DFT results

| compound | space group | system | experiment | theory | result |
|---|---|---|---|---|---|
| Li4OBr2 | I4/mmm | +1% biaxial strain in the (110) plane | - | r2SCANh | calculated minimum direct band gap 6.291 eV |
| Fe5B2Si | I4/mcm | at 9 GPa | Fe5B2Si (tetragonal Cr5B3 type, I4/mcm) at ambient pressure: a = 5.551, c = 10.336 Å (300 K, powder XRD) | DFT-PBEsol | lattice parameter a 5.416 angstrom; lattice parameter c 9.957 angstrom; mass density 7.479 g/cm^3; mean distance to the closest neighbouring atom 2.075 angstrom; d_min(Fe–first shell) 2.091 angstrom; maximum first-shell Fe–neighbour separation r_max 2.147 angstrom |